Simulation summary

Task: estimate the r²SCAN+rVV10 result for a (100)-oriented In5 Se8 surface [No. 216].
Answer: ionization energy 5.9 eV

Q: What does DFT-r2SCAN give for a (310)-oriented Cs1 Cu3 S2 surface [No. 12]?
A: The ionization energy is 3.5 eV.

Q: What does r²SCAN+rVV10 give for a (102)-oriented ordered BeTe₀.₇₅Se₀.₂₅ surface [No. 121]?
A: The ionization energy is 5.7 eV.

Task: estimate the r²SCAN+rVV10 result for a (110)-oriented Se4 Si1 Sr2 surface [No. 40].
Answer: ionization energy 5.9 eV

Task: estimate the DFT-r2SCAN result for a (010)-oriented triclinic bismuth orthotantalate surface.
Answer: ionization energy 5.8 eV

Q: What does DFT-r2SCAN give for a (201)-oriented Ba1 Pd2 S4 surface [No. 11]?
A: The ionization energy is 4.7 eV.

Q: What does r²SCAN+rVV10 give for a (100)-oriented ordered SbTe₀.₅S₂.₅ surface [No. 63]?
A: The ionization energy is 5.5 eV.

Task: estimate the r²SCAN+rVV10 result for the (001) surface of CdInBr3 [Pnma].
Answer: ionization energy 5.8 eV

Task: estimate the DFT-r2SCAN result for a (110)-oriented Cr8 Fe3 Mg1 O16 surface [No. 115].
Answer: ionization energy 3.5 eV

Task: estimate the r²SCAN+rVV10 result for the (100) surface plane of copper tantalum telluride (Cu₃TaTe₄) [No. 121].
Answer: ionization energy 5.3 eV

Q: What does DFT-r2SCAN give for the (100) surface of Ba2Y2O5 [C2/m]?
A: The ionization energy is 3.5 eV.

Q: What does r²SCAN+rVV10 give for a (0001)-oriented Ge1 S4 Sb2 surface [No. 166]?
A: The ionization energy is 5.7 eV.

Task: estimate the r²SCAN+rVV10 result for the (010) surface of GeS [Cmcm].
Answer: ionization energy 5.1 eV
In the lab, GeS (orthorhombic layered, Pnma) shows an ionisation energy of 5.74 eV (XPS).

Q: What does r²SCAN+rVV10 give for the (0001) surface of Bi4As2Te3 [P-3m1]?
A: The ionization energy is 5.3 eV.

Task: estimate the DFT-r2SCAN result for a (010)-oriented Mo1 O6 Sr2 Zn1 surface [No. 14].
Answer: ionization energy 6.1 eV

Task: estimate the DFT-r2SCAN result for the (11-24) surface of SrCuBi [P63/mmc].
Answer: ionization energy 3.5 eV

Q: What does DFT-r2SCAN give for the (001) surface of HfTi2N4 [Cmcm]?
A: The ionization energy is 5.5 eV.

Q: What does DFT-r2SCAN give for the (110) surface of Ba2AgScO4 [P4/mmm]?
A: The ionization energy is 4.9 eV.

Q: What does r²SCAN+rVV10 give for a (101̄2)-oriented Mg2 O3 Zn1 surface [No. 164]?
A: The ionization energy is 5.2 eV.

Task: estimate the DFT-r2SCAN result for a (001)-oriented As1 Sb1 Se3 surface [No. 62].
Answer: ionization energy 5.3 eV

Q: What does DFT-PBEsol give for the (102) surface of MgGa2SiN4 [I-42m]?
A: The ionization energy is 5.2 eV.

Q: What does r²SCAN+rVV10 give for a (101)-oriented Cd1 In1 Li1 Se3 surface [No. 4]?
A: The ionization energy is 6.1 eV.

Q: What does DFT-r2SCAN give for a (001)-oriented Cu1 Ga5 Se8 surface [No. 111]?
A: The ionization energy is 5.5 eV.

Q: What does r²SCAN+rVV10 give for the (101̄) surface plane of antimony oxysulfide (Sb₂OS₂) [No. 2]?
A: The ionization energy is 5.5 eV.